How well do first-principles methods describe KSbSe2 (P-1)?

Volume
- measured: 30.48 Å³/atom (diffraction)
- calculated, BLYP: 37.6 Å³/atom
- calculated, r2SCAN: 31.58 Å³/atom
- calculated, HSE06: 33.79 Å³/atom
- calculated, PBEsol: 30.03 Å³/atom
- calculated, vdW-DF2: 35.42 Å³/atom
- calculated, LDA: 28.09 Å³/atom
- calculated, PBE0: 33.7 Å³/atom
- calculated, HSE06+D3: 28.43 Å³/atom
- calculated, r2SCAN0: 31.28 Å³/atom
- calculated, revPBE+D3: 29.16 Å³/atom
- calculated, PBE: 34.52 Å³/atom
- calculated, optB88-vdW: 30.9 Å³/atom
- calculated, RPBE: 38.25 Å³/atom
- calculated, B3LYP: 36.04 Å³/atom